{"compound": "tetragonal cobalt selenide (Co5Se8)", "space_group": "I-4m2", "system": "neutral selenium-on-cobalt antisite (4-fold site), Se-rich limit, 26-atom supercell", "method": "mBEEF", "remark": "doubtful: it includes the strain energy of another functional's geometry", "formation enthalpy [eV]": 0.92}
{"compound": "triclinic lutetium scandium copper oxide (LuSc2CuO6)", "space_group": "P-1", "method": "HSE06", "mean bond length at the Sc site for 6-fold coordination [Å]": 2.183}
{"compound": "ThSb", "space_group": "Pm-3m", "system": "(110) surface, 10.8 Å film", "method": "PBEsol", "γ_surf [J m-2]": 0.88}
{"compound": "Bi3Sb3S2Te7", "space_group": "P1", "system": "sheet, 2 layers", "method": "PET-OMat-S+D3(BJ) (machine-learned potential)", "remark": "doubtful", "cleaving energy [J m-2]": 0.39}
{"compound": "orthorhombic In3AlAsSb3", "space_group": "Amm2", "system": "substitutional silicon impurity at the aluminum site, substitution level 1/4", "method": "HSE06", "ΔE_sub [eV]": 1.76}
{"compound": "LaMn2B2", "space_group": "Fmmm", "method": "LDA", "N(E) within ~0.4 eV of E_F [states/eV per atom]": 0.936, "electron spin polarization in an energy window around E_F [%]": -1.40, "max. atomic spin moment m_s [μB]": 1.218}
{"compound": "hexagonal intermetallic Pt3Sn", "space_group": "P6_3/mmc", "method": "PBEsol", "N(E) within ~0.2 eV of E_F [states/eV per atom]": 0.585}
{"compound": "tetragonal intermetallic Sc2RuCo(110) slab", "space_group": "P4/mmm", "system": "11.1 Å slab", "method": "r2SCAN", "average nearest-neighbor distance ⟨d_NN⟩ [Å]": 2.648, "geometric slab thickness excluding atomic radii [Å]": 8.877, "shortest interatomic distance [Å]": 2.548}
{"compound": "La2TiRh4Si3", "space_group": "C222", "system": "As substituting for Si (4-fold site), 1 in 9", "method": "PBEsol", "N(E) within ~0.4 eV of E_F [states/eV per atom]": 0.657}
{"compound": "trigonal indium tin telluride (InSn2Te3)", "space_group": "P-3m1", "system": "(11-20)-oriented surface, 8.8 Å slab", "method": "r2SCAN+SOC", "remark": "doubtful: it includes the strain energy of another functional's geometry", "γ_surf [J m-2]": 0.21}
{"compound": "γ-Ni2SiO4", "method": "EV93", "max. atomic spin moment m_s [μB]": 1.607, "experiment": "Ni2SiO4 (Pnma): ordered moment 2.08 μB (for Ni, the larger of two sites' moments, at 2 K, by neutron diffraction, on a powder)"}
{"compound": "rhombohedral Cd3Hg2SeTe4(11-20) slab", "space_group": "R3m", "system": "9.1 Å slab", "method": "PBEsol+D3(BJ)", "CBM depth below vacuum [eV]": 4.05}
{"compound": "Zr4Si5Ge3", "space_group": "Cm", "method": "PBEsol", "N(E) within ~0.4 eV of E_F [states/eV per atom]": 0.297, "G_Hill [GPa]": 93.95, "E_VRH [GPa]": 226.9, "highest Gamma-point phonon wavenumber of the calculated cell [cm^-1]": 388.2, "ΔE_mix vs. Cmcm ZrSi2 and Cmcm ZrGe2 [meV/atom]": 15.20, "Poisson's ratio (Voigt–Reuss–Hill average)": 0.208}
{"compound": "Pd2Ge3", "space_group": "Pnma", "system": "(001) surface, 9.5 Å film", "method": "optPBE-vdW", "WF [eV]": 4.71}
{"compound": "orthorhombic ordered ZrBr0.5Cl2.5", "space_group": "Amm2", "method": "r2SCAN+rVV10", "calculated widest DOS gap near the Fermi level E_F [eV]": 2.028, "calculated electronic gap between occupied and empty levels [eV]": 0.425}
{"compound": "monoclinic Cs4LiAg3Ti2Te8", "space_group": "C2", "method": "PBEsol", "electron effective mass [m₀]": 0.91}
{"compound": "trigonal ordered Ga0.75Al0.25N", "space_group": "P3m1", "method": "PBEsol0", "calculated widest DOS gap near the Fermi level E_F [eV]": 4.272, "calculated electronic gap between occupied and empty levels [eV]": 4.272, "experiment": "Ga0.75Al0.25N (alloy, amorphous): optical gap 4.1 eV (film, from transmission cutoff near 300 nm, UV-visible transmission)"}
{"compound": "LaSc2Ni", "space_group": "P4/mmm", "system": "Mn substituting for Ni, 1 in 8", "method": "MACE-MPA-0 (machine-learned potential)", "ΔE_sub [eV]": 1.14}
{"compound": "monoclinic barium gallium iron selenide (Ba8Ga3FeSe4)", "space_group": "Cm", "method": "r2SCAN", "mean bond length at the Ga site for 2-fold coordination [Å]": 2.663, "mean bond length at the Fe site for 2-fold coordination [Å]": 2.505}
{"compound": "rhombohedral calcium bismuth tin oxide (CaBi2SnO6)", "space_group": "R3", "method": "r2SCAN", "calculated widest DOS gap near the Fermi level E_F [eV]": 3.501, "calculated electronic gap between occupied and empty levels [eV]": 3.501}
{"compound": "tetragonal intermetallic Au2CuIn", "space_group": "I-4m2", "system": "substitutional mercury impurity at the indium site, substitution level 1/9", "method": "r2SCAN", "unit-cell parameter a [Å]": 4.016, "lattice parameter c [Å]": 8.406, "⟨d⟩ from the doped site to its 12 NNs [Å]": 2.893, "ΔV_atom/V_atom [%]": 0.157}
{"compound": "Ga4AlSb5", "space_group": "I-4m2", "method": "PET-OMAD-S (machine-learned potential)", "G_Hill [GPa]": 26.88, "E_VRH [GPa]": 68.01, "C11 [GPa]": 89.55, "C12 [GPa]": 18.92, "C13 [GPa]": 36.49, "C33 [GPa]": 71.92}
{"compound": "TiMoAlN", "space_group": "P-3m1", "system": "neutral Al-on-Ti antisite, 32-atom cell, from the pure elements", "method": "SG4", "remark": "doubtful: it includes the strain energy of another functional's geometry", "formation enthalpy [eV]": 1.98}
{"compound": "hexagonal intermetallic ScPt2Zn", "space_group": "P6_3/mmc", "method": "SCAN+rVV10", "N(E) within ~0.4 eV of E_F [states/eV per atom]": 0.389}